DFT results

- CoIrNi4Cu2 [I4/mmm]: PET-OMat-S (machine-learned potential) average volume per atom 12 A^3/atom
- cubic ordered Ga0.25Al0.75N [P-43m]: DFT-PBEsol average volume per atom 11 A^3/atom
- monoclinic Pb4Zn2S3Se3 [C2/m]: MACE-MPA-0 (machine-learned potential) average volume per atom 27 A^3/atom
- cubic perovskite AgZnF3: DFT (LDA) average volume per atom 12 A^3/atom [measured: volume = 11.77 Å³/atom (diffraction)]
- rhombohedral BaIrNiCu [R3m], (0001) biaxial strain, ε = +1.6%: PET-OMat-S (machine-learned potential) average volume per atom 22 A^3/atom
- monoclinic ordered Cs0.4Li0.6I [C2/m], under an applied pressure of 2 GPa: DFT-PBEsol average volume per atom 33 A^3/atom
- hexagonal TaTiN2 [P-62m]: rMS-RPBEl average volume per atom 10 A^3/atom
- monoclinic Ba4Mg3ZnAl2 [Cm]: DFT-r2SCAN average volume per atom 34 A^3/atom
- rhombohedral Sc2SiTe [R-3m]: DFT-r2SCAN average volume per atom 23 A^3/atom
- Sr2STe [R-3m]: DFT-PBEsol average volume per atom 31 A^3/atom
- tetragonal ScAu5Si [P4/mmm]: DFT-r2SCAN average volume per atom 18 A^3/atom
- tetragonal Al2TeSe4 [I4/m], [110] axis strained uniaxially by -2%: PET-OMAD-S (machine-learned potential) average volume per atom 25 A^3/atom
- MgTiCuZn [F-43m], +2% biaxial strain in the (110) plane: AM05 average volume per atom 15 A^3/atom
- hexagonal Cs3AgTe [P6_3/m]: DFT-r2SCAN average volume per atom 49 A^3/atom
- monoclinic B5N2SbPAs [Cm]: HISS average volume per atom 10 A^3/atom
- orthorhombic ordered K0.75Rb0.25F2 [Immm]: DFT-HSE06 average volume per atom 18 A^3/atom
- tetragonal CoRh2Pt [I-4m2]: DFT-r2SCAN average volume per atom 14 A^3/atom
- orthorhombic TaMoGe2Si2 [Amm2]: DFT (LDA) average volume per atom 14 A^3/atom
- tetragonal Cu4S3O [I-42m]: PET-MAD-S 1.6 (machine-learned potential) average volume per atom 16 A^3/atom
- orthorhombic Sc2InN3 [Immm]: DFT-r2SCAN average volume per atom 12 A^3/atom
- monoclinic In2SnBi2 [C2/m], (100) biaxial strain, ε = -0.5%: PET-MAD-S 1.6 (machine-learned potential) (remark: doubtful: it relaxed to a cell whose proportions differ from the given one's by over 8%) average volume per atom 30 A^3/atom
- monoclinic Cs4MoWO4S4 [C2]: DFT-r2SCAN average volume per atom 29 A^3/atom
- tetragonal Hf2MoIn [P4/mmm], under an applied pressure of 4 GPa: r2SCAN-L average volume per atom 19 A^3/atom
- trigonal NbWS2Te2 [P3m1]: r2SCAN+rVV10 average volume per atom 23 A^3/atom